Computed values

SCAN0 run on Na2SiS3 (space group Cmc21) finished: calculated lowest direct band-gap energy E_dir = 5.290 eV
HSE06 hybrid DFT run on InB4P5 (space group R3m) finished: calculated electronic band gap = 0.00 eV
HSEsol run on rocksalt ZrC (space group Fm-3m), +2% uniaxial strain along [111] finished: mean atomic volume = 12.9 Å3/atom; vs experimental value: unstrained ZrC (Fm-3m): volume 12.98 Å³/atom (298 K, diffraction)
r2SCAN meta-GGA run on ScNiGe (space group P-62m) finished: resistivity ρ at 300 K = 27.9 micro-ohm cm